DFT results

When Hf$_2$V$_3$Cu in R$\bar{3}$m is calculated with PET-OMat-S (machine-learned potential), the atomic volume is 16 Å3/atom. When Cs$_2$LiBiI$_6$ in Fm$\bar{3}$m is calculated with HSE06, the atomic volume is 44 Å3/atom. Experimentally, Ba2CuF6 (Cmce) has a volume of 15.09 Å³/atom (diffraction). We ran PBEsol on Ba$_2$CuF$_6$ in I4/mmm (remark: doubtful) and found that its atomic volume is 15 Å3/atom. In the lab, LuGa3 (Pm-3m) shows a volume of 18.11 Å³/atom (diffraction). We ran PET-OMat-S (machine-learned potential) on LuGa$_3$ in I4/mmm and found that its atomic volume is 19 Å3/atom. Experimentally, NaCuSe (P4/nmm) has a volume of 19.11 Å³/atom (diffraction). When NaCuSe in P6$_3$/mmc is calculated with PBEsol, the atomic volume is 20 Å3/atom. When TaTiCo$_{10}$ in Pmmm is calculated with r2SCAN (remark: doubtful), the atomic volume is 12 Å3/atom. When TlInSe in C2/m is calculated with r2SCAN, the atomic volume is 30 Å3/atom. We ran EAM (force field) on Zr$_2$Mo$_3$Ni in R$\bar{3}$m (remark: doubtful: it relaxed to a cell whose proportions differ from the given one's by over 8%) and found that its atomic volume is 17 Å3/atom.